crystal  space group  system  functional  remark  ionization energy [eV]  experiment
K2SCl6  #12  (110) surface, 11.1 Å slab  LDA  -  6.66  -
AlGa4As4Sb  #160  (11-20) surface, 4.1 Å slab  GGA-PBEsol  -  5.21  -
ZnO  #61  (001) surface, 8.4 Å slab  r²SCAN  -  6.14  ZnO (P63mc): ionisation energy 7.3 eV (n-type, photoelectric emission)
GaTeSiAs  #156  2D form, 3 monolayers  r2SCAN+D3(BJ)  doubtful  5.42  -
SnPb3SSe3  #8  (010) surface, 10.6 Å slab  HSE12+SOC  -  4.93  -
TiNiLa2O6  #14  (010) surface, 8.3 Å slab  r²SCAN  -  5.41  -
SnSe  I4/mmm  (110) surface, 9.1 Å film  HSE06  -  4.62  SnSe (orthorhombic (GeS-type, Pnma)): ionisation energy 4.92 eV ((100) face, XPS secondary cut-off)
PbBaCl4  #123  (101) surface, 12.2 Å slab  optB88-vdW  -  6.93  -
CaAg2TeSe4  Imma  (110) surface, 11.3 Å film  r²SCAN  -  4.90  -
K2Ag2GeS4  Fddd  (001) surface, 15.5 Å film  LDA  -  5.17  -
CdTlF2Br  #99  2D form, 1L nanosheet  EV93  doubtful  2.28  -
SrMgSn  Pnma  (001) surface, 17.5 Å film  HSE06  -  2.41  -